Calculated properties

* GeSi2O6 in C222, +1.6% uniaxial strain along [001]: DFT (LDA) theoretical lowest direct bandgap 4.330 eV
* ordered Ge₀.₇₅Sn₀.₂₅ in Cmmm: MACE-MPA-0 (machine-learned potential) (remark: without LO-TO splitting) top zone-centre optical mode 158 cm⁻¹
* InSc₃Y₂Sb₆ in Cm: DFT-PBE D(E) averaged from about 0.4 eV below to about 0.4 eV above E_F 0.377 states/eV per atom
* GaAl₂NP₂ in P3m1, under 1.5 GPa: r2SCAN0 theoretical energy band gap 1.13 eV
* zinc-blende gallium monophosphide: DFT (r2SCAN) mean atomic volume 20.2 Å^3/atom [experimental value: volume 20.24 Å³/atom (diffraction)]
* Pb₃NiEu₅ in P6₃/mcm: PBE+U E_f -0.37 eV per atom
* NbTa₃N₄O₄ in Cm: DFT-PBEsol (remark: doubtful) orientationally averaged effective hole mass (harmonic average) 1.144 mₑ
* Ga₃N₂As in P3m1: rVV10 D(E) averaged from about 0.2 eV below to about 0.2 eV above E_F 0.130 states/eV per atom